Ge₅STe₄ [#139], at 4 GPa / PET-OMat-S (machine-learned potential) / volume 24.1 Å³/atom
B2 FeRh [#221] / DFT-PBE / volume 13.6 Å³/atom [measured: volume = 13.41 Å³/atom (diffraction)]
MgCoF₄ [#65] / PET-OMat-S (machine-learned potential) / volume 11.7 Å³/atom
PbTiO2S [P4/mmm] / DFT-r2SCAN / volume 15.4 Å³/atom
GeSiC2 [P3m1] / DFT-PBE / volume 11.3 Å³/atom
Sr2ZrSnO6 [Amm2] / DFT-PBE / volume 14.2 Å³/atom
CaSrFeBiO₆ [#216], at 4 GPa / DFT-PBEsol / volume 12.7 Å³/atom
hexagonal YAlO₃ / DFT-PBE / volume 12.0 Å³/atom [measured: volume = 12.34 Å³/atom (diffraction)]
La₂Ag₄TlCd [#123] / DFT-PBE / volume 24.2 Å³/atom
cubic SrZrO₃, at 4.5 GPa / MACE-MPA-0 (machine-learned potential) / volume 14.4 Å³/atom [measured: SrZrO3 (Pnma) at ambient pressure: volume = 13.79 Å³/atom (diffraction)]
PtPdNi2 [I-4m2] / DFT-PBEsol / volume 12.7 Å³/atom
Cu / optB88-vdW / volume 11.9 Å³/atom [measured: volume = 11.60 Å³/atom (diffraction)]